Simulation summary

Task: estimate the PBE result for tetragonal barium peroxide ((100) plane strained biaxially by +1.6%, remaining dimensions unchanged).
Answer: energy relative to the unstrained cell 3.968 meV/atom and mean in-plane stress, positive in tension 2.168 GPa

Q: What does MACE-MPA-0 (machine-learned potential) give for GeSi6C in Pm (+2.4% uniaxial strain along [010])?
A: The energy relative to the unstrained cell is 2.780 meV/atom and the uniaxial stress, positive in tension is 2.145 GPa.

Task: estimate the rev-vdW-DF2 result for Se₅S in P1 (remark: doubtful).
Answer: hole mass (harmonic mean over directions) 0.287 m_e

Task: estimate the PBE result for SrAl₂Ge₂ in P3̄m1.
Answer: resistivity times mean free path, ρλ (along c) 198.0 10⁻¹⁶ Ω m²

Task: estimate the CHGNet 0.3.0+D3(BJ) (machine-learned potential) result for Ba₂TiSnO₆ in Pmm2 (ε_biax = +1% in the (001) plane).
Answer: volume 13.9 Å³ per atom

Task: estimate the PBEsol result for ordered AlP₀.₅As₀.₅ in Cm (P = 6 GPa).
Answer: hole mass (harmonic mean over directions) 0.308 m_e

Task: estimate the LDA result for titanium(III) oxide (Ti₂O₃) in R3̄c (remark: doubtful).
Answer: density of states within about 0.2 eV of the Fermi level 0.400 states/eV per atom

Task: estimate the PBE+D3(BJ) result for rhombohedral antimony in R3̄m (ε_biax = +1% in the (0001) plane).
Answer: volume 30.1 Å³ per atom
As measured, unstrained Sb (R-3m) has a volume of 29.96 Å³/atom (4 K, diffraction).

Q: What does PET-MAD-S 1.6+D3(BJ) (machine-learned potential) give for antimony trisulfide (Sb₂S₃) in R3̄m?
A: The lowest optical phonon at the zone centre (negative if imaginary) is 52.82 cm⁻¹.

Q: What does r2SCAN give for Ge₂Si in P3m1?
A: The lattice constant a is 3.951 Å, the lattice constant c is 9.676 Å, the density is 4.402 g/cm³ and the mean distance to the nearest neighbour is 2.408 Å.

Task: estimate the HSE06@PBE result for potassium tetrachloropalladate(II) (K₂PdCl₄) in P4/mmm.
Answer: theoretical band gap 3.06 eV
Experiment gives it an optical gap of 1.83 eV (single crystal, 8 K, optical absorption).

Task: estimate the PBE result for Sr2MgWO6 in I4/m (-3.6% biaxial strain in the (001) plane).
Answer: lowest optical phonon at the zone centre (negative if imaginary) 107.1 cm⁻¹, mean electronic relative permittivity 4.371, long-wavelength refractive index (mean over directions) 2.091 and birefringence (extraordinary less ordinary index) 0.025